Simulation summary

At the HSE06@PBE level, a sheet of PbI2 (+0.5% biaxial strain in its plane) shows a calculated Eg (direct) of 3.550 eV. At the B3LYP level, Pb₃CdSeTe₃ in Cm, #8 (+3% biaxial strain in the (001) plane) shows a calculated Eg (direct) of 1.838 eV. According to SOGGA11-X, ordered FrNa₀.₅Li₀.₅Te in P-4m2, #115 has a calculated Eg (direct) of 4.135 eV. According to hybrid DFT (HSE06), Ca₂CO₄ in Pnma, #62 has a calculated Eg (direct) of 5.609 eV. According to hybrid DFT (HSE06), Pb₂SnSeTe₂ in Immm, #71 has a calculated Eg (direct) of 0.537 eV. Experimentally, GaTe0.5Se0.5 (alloy, monoclinic, C2/m) has a band gap of 1.8 eV (nanostructure, photoluminescence). At the rev-vdW-DF2 level, Ga2TeSe in P63mc shows a calculated Eg (direct) of 0.338 eV. According to GW (G0W0 from PBE), HBr phase III has a calculated Eg (direct) of 7.166 eV. According to BLYP+D3, C₁₂H₈O₄S₄ in C222₁, #20 has a calculated Eg (direct) of 1.564 eV. According to hybrid DFT (HSE06), ordered RuAs₁.₅P₀.₅ in Pm, #6 (+1.2% biaxial strain in the (001) plane) has a calculated Eg (direct) of 1.488 eV, a strain energy of 5.778 meV per atom and a ⟨σ∥⟩ (tension positive) of 4.923 GPa. At the GW (G0W0 from r²SCAN) level, Ga₂B₃N₅ in Cm, #8 (+0.75% biaxial strain in the (010) plane) shows a calculated Eg (direct) of 5.103 eV. At the OFR2 level, Hf2SnS2Se4 in P3m1 (at 1 GPa) shows a calculated Eg (direct) of 1.441 eV. According to hybrid DFT (HSE06), K2PdZn2Cl8 in C2/m has a calculated Eg (direct) of 3.376 eV. At the r²SCAN0 level, Mg3Hg3Se4Te2 in P3m1 (at 1 GPa) shows a calculated Eg (direct) of 1.242 eV. At the hybrid DFT (HSE06) level, Li₅CuO₂Te in P4/mmm, #123 shows a calculated Eg (direct) of 2.211 eV. According to hybrid DFT (HSE06), TiSi2C3 in Cmc21 has a calculated Eg (direct) of 2.341 eV. According to DFT (LDA), C₂₆H₁₀F₂N₄S₂ in P-1, #2 (at 3 GPa) has a calculated Eg (direct) of 0.449 eV. According to SOGGA11, HfZrSnS₆ in R-3, #148 (on the lattice of HfZrSnSe6) has a calculated Eg (direct) of 0.957 eV. According to hybrid DFT (HSE06), Mg₃Zn₃Se₄Te₂ in P3m1, #156 (on the lattice of Mg3Cd3Se4Te2) has a calculated Eg (direct) of 1.451 eV and a directional harmonic mean hole mass ⟨1/mh*⟩⁻¹ of 0.451 m0. According to hybrid DFT (HSE06), ordered Rb₀.₅K₀.₅HSO₃ in P1, #1 has a calculated Eg (direct) of 6.520 eV. According to hybrid DFT (HSE06), GaAlBP3 in Cm (on the lattice of GaAlBAs3) has a calculated Eg (direct) of 2.083 eV, a directional harmonic mean hole mass ⟨1/mh*⟩⁻¹ of 0.261 m0, a shear modulus (VRH average) of 61.48 GPa, a polycrystalline Young's modulus (Hill) of 137.7 GPa, an isotropic Poisson ratio (VRH) of 0.120 and an aggregate compressional wave velocity VP of 7.074 km/s. At the hybrid DFT (HSE06) level, Zr₃GeO₈ in I-42m, #121 (+1.2% shear strain between [001] and [110]) shows a calculated Eg (direct) of 5.980 eV, a strain energy of 0.129 meV per atom and a τ_shear of 0.308 GPa. At the DFT (PBEsol) level, CsIF₆ in R-3, #148 shows a calculated Eg (direct) of 4.071 eV. At the HISS level, Y₆UO₁₂ in R-3, #148 shows a calculated Eg (direct) of 4.719 eV and a directional harmonic mean hole mass ⟨1/mh*⟩⁻¹ of 2.303 m0. According to HSE06+D3(BJ), C₇H₁₃ClN₂O₅ in P2₁/c, #14 (+1.2% shear strain between [001] and [010]) (remark: doubtful: the cell isn't fully relaxed) has a calculated Eg (direct) of 6.365 eV and a τ_shear of 0.039 GPa.